DFT results

| compound | space group | theory | result | experiment |
|---|---|---|---|---|
| Cu₃CaGe₄O₁₂ | Im3̄ | r²SCAN | largest atom-resolved magnetic moment 0.68 μ_B; magnetic polarization J 0.19 T; energetic preference for ferromagnetism over the lowest-lying alternative ordering 1 meV per magnetic atom | ordered moment = 1.1 μB (polycrystal, for Cu, 5 K, SQUID saturation magnetization per Cu) |
| Co4S5 | I-4 | r²SCAN | largest atom-resolved magnetic moment 2.00 μ_B; magnetic polarization J 0.00 T; absolute value of the spin polarization at EF 0.0 %; energetic preference for ferromagnetism over the lowest-lying alternative ordering -155.5 meV per magnetic atom | - |